Calculated properties

Crystal	Space group	System	Theory	Remark	Result	lab value
Ga2B5N6As	Cm	-	HSE06	-	calculated widest gap near the Fermi level 1.156 eV; calculated gap between filled and empty levels 1.156 eV	-
CsRbAuP	Amm2	V(Au)[0], 32-atom supercell	rSCAN	doubtful: the moment doesn't fit the electron count, so bands are partly filled on this k-mesh	calculated widest gap near the Fermi level 0.916 eV; calculated gap between filled and empty levels 0.000 eV	-
BaSrTiSe4	P21/m	V(Ba)[0], 28-atom supercell	HSE06	-	calculated widest gap near the Fermi level 2.517 eV; calculated gap between filled and empty levels 0.000 eV	-
ordered Mg0.5Cd0.5I2	R-3m	In(Cd), 1 out of 4	HSE06+D3(BJ)	doubtful	calculated widest gap near the Fermi level 1.398 eV	-
SnB2TiO6	R-3	V(B)[0], 40-atom supercell	mBEEF	-	calculated widest gap near the Fermi level 0.677 eV; calculated gap between filled and empty levels 0.000 eV	-
Cu2TlAlSe4	I-42m	-	B3LYP	-	calculated widest gap near the Fermi level 0.737 eV; calculated gap between filled and empty levels 0.666 eV	-
In5Al3As8	R3m	-	PBE0	-	calculated widest gap near the Fermi level 1.681 eV; calculated gap between filled and empty levels 1.681 eV	-
ZnSnPAs	I212121	-	HSE06	doubtful	calculated widest gap near the Fermi level 1.136 eV; calculated gap between filled and empty levels 1.136 eV	-
HfSnGe2O8	Pm	-	DD-RSH-CAM	-	calculated widest gap near the Fermi level 4.892 eV; calculated gap between filled and empty levels 4.892 eV	-
RbCu2VS4	Ama2	-	LDA	-	calculated widest gap near the Fermi level 1.099 eV; calculated gap between filled and empty levels 1.099 eV	band gap 1.45 eV (optical measurement)
wurtzite-stannite Cu2CdGeS4	-	Br(S) (site 2 of 3), 1 out of 16	DD-r2SCANH	-	calculated widest gap near the Fermi level 0.947 eV; calculated gap between filled and empty levels 0.947 eV; net spin moment of the cell 0.999 μB; largest spin moment on one atom 0.241 μB	undoped Cu2CdGeS4 (wurtz-stannite, Pmn21): band gap 2.0 eV (300 K, average or recommended value)
Ga4Al3N7	Cm	neutral Al-on-Ga antisite (site 4 of 4), 28-atom cell	HSE06	-	calculated widest gap near the Fermi level 4.128 eV; calculated gap between filled and empty levels 4.128 eV	-